Q: What does DFT (LDA) give for monoclinic C₂H₆Hg [P2₁/c]?
A: The theoretical smallest direct gap is 4.225 eV.

Task: estimate the DFT-PBEsol result for orthorhombic Sc₂S₂Te [Immm].
Answer: theoretical smallest direct gap 1.081 eV

Q: What does DFT-HSE06 give for RTP (RbTiPO₅)?
A: The theoretical smallest direct gap is 4.824 eV.
In experiments on it, the optical gap is 3.44 eV (along a, polarized transmission).

Q: What does DFT-HSE06 give for rocksalt zinc monoxide (-1.5% uniaxial strain along [001])?
A: The theoretical smallest direct gap is 3.914 eV, the energy relative to the unstrained cell is 1.013 meV/atom and the uniaxial stress, positive in tension is -2.259 GPa.
In experiments on unstrained ZnO (wurtzite, P63mc), the band gap is 3.37 eV.